DFT results

With DFT-LDA, we obtain for a freestanding sheet of Ga$_{2}$TeSe (space group P3m1) (1-layer slab) a calculated direct band gap of 1.282 eV. In the lab, GaTe0.5Se0.5 (alloy, monoclinic, C2/m) shows a band gap of 1.8 eV (nanostructure, photoluminescence).
With r2SCAN meta-GGA, we obtain for the (110) facet of cubic BiRb$_{3}$ (space group Fm-3m) (12.6 Å thick) a calculated direct band gap of 0.404 eV.